Computed values

MnWB₂ [#38] by DFT (PBEsol) → electronic density of states near the Fermi level (within about 0.2 eV) 0.450 states/eV per atom, ⟨vF⟩ 4.116 10⁵ m/s, electron spin polarization in an energy window around EF -9.99 %, max. atomic spin moment ms 1.828 μ_B
Ru₄Pt [#164], under biaxial strain of -1% in the (0001) plane by r2SCAN meta-GGA → (0001) out-of-plane strain 0.770 %
alpha-InI₃O₉ by MACE-MPA-0 (machine-learned potential) → cell volume per atom 17 Å³ per atom; vs experiment: volume 15.97 Å³/atom (293 K, diffraction)
Ti₅Al₂C₃ MAX phase by PET-MAD-S 1.6 (machine-learned potential) → cell volume per atom 13 Å³ per atom